Calculated properties

Crystal  Symmetry  Method  Remark  Result  measured
HgCdMg₂Se₄  #82  PET-OMAD-S (machine-learned potential)  -  elastic constant C44 19.20 GPa; max. Γ phonon freq. (computed cell) 282.6 cm^-1; ν (Hill average) 0.375; longitudinal sound speed in the polycrystalline material 3.563 km s⁻¹; speed of sound (shear waves, polycrystal) 1.594 km s⁻¹; elastic-constant Debye temperature T_D 177.9 K  -
Zn₂HgCd₂Se₅  #160  MACE-MPA-0 (machine-learned potential)  -  elastic constant C44 13.04 GPa; ν (Hill average) 0.344; longitudinal sound speed in the polycrystalline material 3.384 km s⁻¹; speed of sound (shear waves, polycrystal) 1.650 km s⁻¹; elastic-constant Debye temperature T_D 182.5 K  -
Sc4HfCu5  P4/mmm  PET-OMAD-S (machine-learned potential)  -  elastic constant C44 53.28 GPa; ν (Hill average) 0.318; longitudinal sound speed in the polycrystalline material 4.659 km s⁻¹; speed of sound (shear waves, polycrystal) 2.406 km s⁻¹; elastic-constant Debye temperature T_D 314.9 K  -
VNbB  #139  PET-OMat-S (machine-learned potential)  -  elastic constant C44 152.0 GPa; ν (Hill average) 0.272; longitudinal sound speed in the polycrystalline material 7.486 km s⁻¹; speed of sound (shear waves, polycrystal) 4.191 km s⁻¹; elastic-constant Debye temperature T_D 603.5 K  -
CuMgP  #194  PET-MAD-S 1.6 (machine-learned potential)  -  elastic constant C44 9.24 GPa; ν (Hill average) 0.374  -
Cu₂Pt₃W  #123  PET-OMAD-S (machine-learned potential)  -  elastic constant C44 115.7 GPa; ν (Hill average) 0.325; longitudinal sound speed in the polycrystalline material 4.339 km s⁻¹; speed of sound (shear waves, polycrystal) 2.208 km s⁻¹; elastic-constant Debye temperature T_D 306.6 K  -
SrPdZnGe2  I-4m2  MACE-MPA-0 (machine-learned potential)  -  elastic constant C44 9.57 GPa; ν (Hill average) 0.378; longitudinal sound speed in the polycrystalline material 3.673 km s⁻¹; speed of sound (shear waves, polycrystal) 1.629 km s⁻¹; elastic-constant Debye temperature T_D 200.9 K  -
Au₄Ta  #87  MACE-MPA-0 (machine-learned potential)  -  elastic constant C44 43.93 GPa; ν (Hill average) 0.402; longitudinal sound speed in the polycrystalline material 3.458 km s⁻¹; speed of sound (shear waves, polycrystal) 1.401 km s⁻¹; elastic-constant Debye temperature T_D 181.9 K  -
Al₂AuAgO₄  #187  SevenNet-l3i5 (machine-learned potential)  -  elastic constant C44 21.95 GPa; ν (Hill average) 0.343  -
Al₅PtIr₄  #123  PET-OMAD-S (machine-learned potential)  doubtful: it relaxed to a cell whose proportions differ from the given one's by over 8%  elastic constant C44 121.4 GPa; ν (Hill average) 0.326; longitudinal sound speed in the polycrystalline material 4.983 km s⁻¹; speed of sound (shear waves, polycrystal) 2.531 km s⁻¹; elastic-constant Debye temperature T_D 354.4 K  -
Al₂RhTa  #123  PET-MAD-S 1.6 (machine-learned potential)  -  elastic constant C44 124.2 GPa; ν (Hill average) 0.286; longitudinal sound speed in the polycrystalline material 5.583 km s⁻¹; speed of sound (shear waves, polycrystal) 3.056 km s⁻¹; elastic-constant Debye temperature T_D 412.7 K  -
Rh₃Hf₂Y  #123  PET-OMat-S (machine-learned potential)  -  elastic constant C44 41.56 GPa; ν (Hill average) 0.363; longitudinal sound speed in the polycrystalline material 4.139 km s⁻¹; speed of sound (shear waves, polycrystal) 1.917 km s⁻¹; elastic-constant Debye temperature T_D 243.1 K  -
SmN  #225  DFT (PBEsol)  -  elastic constant C44 82.61 GPa; largest local spin magnetic moment μ_spin 5.037 μB; ν (Hill average) 0.241; longitudinal sound speed in the polycrystalline material 5.348 km s⁻¹; speed of sound (shear waves, polycrystal) 3.125 km s⁻¹; elastic-constant Debye temperature T_D 416.1 K  ordered moment = 0.035 μB (for Sm)
Ba3Hf2MnO9  P-3m1  PET-OMat-S (machine-learned potential)  -  elastic constant C44 102.9 GPa; ν (Hill average) 0.227; longitudinal sound speed in the polycrystalline material 6.132 km s⁻¹; speed of sound (shear waves, polycrystal) 3.644 km s⁻¹; elastic-constant Debye temperature T_D 499.4 K  -
GaAg₂SrGe  #107  MACE-MPA-0 (machine-learned potential)  -  elastic constant C44 27.37 GPa; ν (Hill average) 0.313; longitudinal sound speed in the polycrystalline material 3.599 km s⁻¹; speed of sound (shear waves, polycrystal) 1.878 km s⁻¹; elastic-constant Debye temperature T_D 221.9 K  -
NbYO₄  #141  PET-MAD-S 1.6 (machine-learned potential)  -  elastic constant C44 34.39 GPa; max. Γ phonon freq. (computed cell) 890.7 cm^-1; ν (Hill average) 0.345; longitudinal sound speed in the polycrystalline material 6.411 km s⁻¹; speed of sound (shear waves, polycrystal) 3.118 km s⁻¹; elastic-constant Debye temperature T_D 427.2 K  -
Cu₂Ir  #164  PET-OMat-S (machine-learned potential)  -  elastic constant C44 60.95 GPa; ν (Hill average) 0.320; longitudinal sound speed in the polycrystalline material 4.797 km s⁻¹; speed of sound (shear waves, polycrystal) 2.469 km s⁻¹; elastic-constant Debye temperature T_D 350.2 K  -
Al₃CuCo₃  #160  SevenNet-0 (machine-learned potential)  -  elastic constant C44 47.00 GPa; ν (Hill average) 0.369  -
CuAg₂SbSe₄  #121  MACE-MPA-0 (machine-learned potential)  -  elastic constant C44 15.43 GPa; ν (Hill average) 0.392; longitudinal sound speed in the polycrystalline material 3.284 km s⁻¹; speed of sound (shear waves, polycrystal) 1.385 km s⁻¹; elastic-constant Debye temperature T_D 155.9 K  -
Sc3IrGa5  P-62m  PET-MAD-S 1.6 (machine-learned potential)  -  elastic constant C44 76.46 GPa; ν (Hill average) 0.225; longitudinal sound speed in the polycrystalline material 5.059 km s⁻¹; speed of sound (shear waves, polycrystal) 3.013 km s⁻¹; elastic-constant Debye temperature T_D 384.2 K  -
Ti6Ta2Mo  P-3  EAM (force field)  doubtful  elastic constant C44 35.68 GPa; ν (Hill average) 0.345; longitudinal sound speed in the polycrystalline material 4.889 km s⁻¹; speed of sound (shear waves, polycrystal) 2.379 km s⁻¹; elastic-constant Debye temperature T_D 305.8 K  -
FeTi₃Zr₃Se₂  #157  PET-OMat-S (machine-learned potential)  -  elastic constant C44 64.87 GPa; max. Γ phonon freq. (computed cell) 313.0 cm^-1; ν (Hill average) 0.287; longitudinal sound speed in the polycrystalline material 5.483 km s⁻¹; speed of sound (shear waves, polycrystal) 2.996 km s⁻¹; elastic-constant Debye temperature T_D 382.5 K  -
CuCaAs  #109  MACE-MPA-0 (machine-learned potential)  -  elastic constant C44 30.70 GPa; ν (Hill average) 0.278; longitudinal sound speed in the polycrystalline material 4.758 km s⁻¹; speed of sound (shear waves, polycrystal) 2.638 km s⁻¹; elastic-constant Debye temperature T_D 319.3 K  -
AlHf₆N  #148  PET-OMAD-S (machine-learned potential)  -  elastic constant C44 46.28 GPa; ν (Hill average) 0.325; longitudinal sound speed in the polycrystalline material 3.848 km s⁻¹; speed of sound (shear waves, polycrystal) 1.961 km s⁻¹; elastic-constant Debye temperature T_D 246.3 K  -